Compound  Space group  System  Theory  Remark  Result  lab value
ZrGe<sub>2</sub>S<sub>2</sub>O<sub>4</sub>  P1  -  r2SCAN meta-GGA  doubtful  average electron effective mass 1.70 m_e  -
GeSiO<sub>4</sub>  Cmmm  (001) in-plane biaxial strain of +1.5%, no out-of-plane cell relaxation  DFT (PBE)  -  lowest q = 0 optical phonon frequency ν<sub>opt</sub> (minus sign if imaginary) 188.2 cm⁻¹  -
CoGeO3  C2/c  spins ferromagnetic  PBE0  -  calculated band gap 3.59 eV  -
BaAu<sub>5</sub>  P6/mmm  +4.5% [1-100] uniaxial strain  rSCAN  doubtful: the k-mesh, or the interpolation on it, may be too coarse  electronic DOS in a window of about ±0.2 eV centered on the Fermi energy 0.413 states/eV per atom  -
CdSn<sub>5</sub>O<sub>6</sub>  P4mm  lattice parameters set to MgSn<sub>5</sub>O<sub>6</sub> values  AM05  -  electronic DOS in a window of about ±0.4 eV centered on the Fermi energy 0.152 states/eV per atom  -
WMoC  P3m1  -4.5% uniaxial strain along [1-100], other dimensions held  PET-OMat-S (machine-learned potential)  -  E<sub>strain</sub> 41.17 meV per atom; uniaxial normal stress (compression negative) -23.92 GPa  -
Ge<sub>2</sub>Ti<sub>2</sub>Te<sub>5</sub>  P-3m1  -  r2SCAN+rVV10  -  calculated band gap 0.00 eV  -
LiFeNbO4  Imma  +1.2% uniaxial strain along [100]  DFT-LDA  -  largest local spin magnetic moment μ<sub>spin</sub> 3.345 μ_B; E<sub>strain</sub> 0.442 meV per atom; uniaxial normal stress (compression negative) 1.195 GPa  -
InGaN<sub>2</sub>  R3m  -  HSE06@PBE  -  calculated band gap 1.19 eV  In0.5Ga0.5N (alloy, wurtzite, P63mc): band gap 1.75 eV (film, 295 K, optical absorption)
NbWMo<sub>2</sub>S<sub>8</sub>  P-6m2  -  DFT-LDA  doubtful: it includes the strain energy of another functional's geometry  ΔE<sub>f</sub> -1.23 eV atom⁻¹  -
Sc<sub>4</sub>InN<sub>5</sub>  R-3m  +0.8% isotropic strain within the (0001) plane  DFT (PBE)  -  unit-cell edge length a 3.257 Å; c 39.13 Å; mass density 5.054 g/cm3; avg. NN distance r<sub>NN</sub> 2.277 Å; shortest In nearest-neighbour distance 2.337 Å; largest In–ligand distance in the first coordination shell 2.337 Å  -
HfZr<sub>2</sub>Ni<sub>3</sub>Al<sub>3</sub>  Amm2  +1.5% isotropic strain within the (001) plane  DFT (PBE)  -  cell volume per atom 16.2 A^3/atom  -